Simulation summary

PBE+D3(BJ) predicts that orthorhombic SnMo3S8 (space group No. 44) (+1.5% equibiaxial strain in (010)) has a unit-cell edge length a of 3.275 Å, a b lattice parameter of 23.66 Å, a unit-cell parameter c of 5.884 Å, a density of 4.830 g/cm^3, a mean nearest-neighbor separation of 2.434 Å and a minimum distance from S to its nearest neighbors of 2.406 Å. DFT-PBEsol gives orthorhombic ZnSe2O5 (zinc diselenite) (space group No. 60) a unit-cell edge length a of 6.805 Å, a b lattice parameter of 10.44 Å, a unit-cell parameter c of 6.014 Å, a density of 4.717 g/cm^3 and a mean nearest-neighbor separation of 1.760 Å. Experiment gives it a = 6.797, b = 10.412, c = 6.068 Å (X-ray diffraction, on the paper's own axes). DFT-PBE gives rhombohedral Al2Ru4NbTi (space group No. 166) a unit-cell edge length a of 4.342 Å, a unit-cell parameter c of 21.25 Å, a density of 8.603 g/cm^3 and a mean nearest-neighbor separation of 2.637 Å. DFT-PBE gives Mn3CuAu2Sn2 (space group Amm2) (-1% uniaxial strain along [100]) a unit-cell edge length a of 4.458 Å, a b lattice parameter of 5.841 Å, a unit-cell parameter c of 10.39 Å, a density of 10.55 g/cm^3, a mean nearest-neighbor separation of 2.774 Å and a minimum distance from Au to its nearest neighbors of 2.790 Å.